{"compound": "GaSe", "space_group": "Fm-3m", "experiment": "GaSe (P63/mmc): volume 24.13 Å³/atom (diffraction)", "method": "DFT-r2SCAN", "atomic volume [Å³/atom]": 20.5}
{"compound": "Au2RuY3", "space_group": "P4/mmm, tetragonal", "system": "neutral Au-site vacancy, 24-atom simulation cell, with respect to the elemental phases", "method": "DFT-r2SCAN", "remark": "doubtful", "formation energy [eV]": 1.99}